- RaMg2S3 in Immm: PET-MAD-S 1.6 (machine-learned potential) (remark: without LO-TO splitting) top zone-centre optical mode 328 1/cm
- Mn4SnO8 in C2/m, neutral vacancy on the oxygen sublattice (V_O) (site 2 of 3), 26 atoms per supercell: DFT (PBEsol) (remark: not the ground state; doubtful: the moment doesn't fit the electron count, so bands are partly filled on this k-mesh) calculated highest occupied to lowest unoccupied eigenvalue gap 0.000 eV
- hexagonal Gd2O2S: DFT (PBEsol) highest spin moment of any atom 6.777 μ_B; vs experiment: ordered moment = 6.78 μB (powder, for Gd, 1.8 K, magnetisation plateau above 12 T)
- Sr3FeCu2O9 in P-3, neutral vacancy on the copper sublattice (V_Cu), 45 atoms per supercell: PBEsol+DMFT largest persistent d-electron local moment in the paramagnet 2.841 μ_B, largest instantaneous d-shell moment m_inst 3.118 μ_B
- MnFe2F8 in I-42m: BEEF-vdW (remark: not the ground state) highest spin moment of any atom 4.602 μ_B
- B2 IrAl: HSE12s average DOS within approximately ±0.4 eV of the Fermi level 0.190 states/eV per atom
- (100)-oriented K2NaNbO4 surface in I-4, slab thickness = 11.4 Å: HSE06 hybrid DFT calculated bandgap energy 4.6 eV
- In2GaSb3 in C2/m, zinc substitutional on gallium (Zn_Ga), substitution level 1/4: DFT (PBEsol) average DOS within approximately ±0.4 eV of the Fermi level 0.393 states/eV per atom
- CaPdMnGe2 in I-4m2, (100) surface, 4.1 Å film: HSE06 hybrid DFT magnetic moment 0.9 μ_B/atom
- BaMgBiH in P4/nmm: DFT-LDA average electron effective mass 0.32 mₑ
- MgZr2N3 in Pnma: PET-MAD-S 1.6 (machine-learned potential) bulk modulus K 217 GPa
- MnCo2Al, (110) film, about 10 Å thick, with Zn for the outermost Al: DFT (PBEsol) average nearest-neighbor distance ⟨d_NN⟩ 2.389 Å, vertical height h between the lowest and highest atoms 8.191 Å, minimum distance d_min from a substitution site to any atom in the rest of the slab 2.444 Å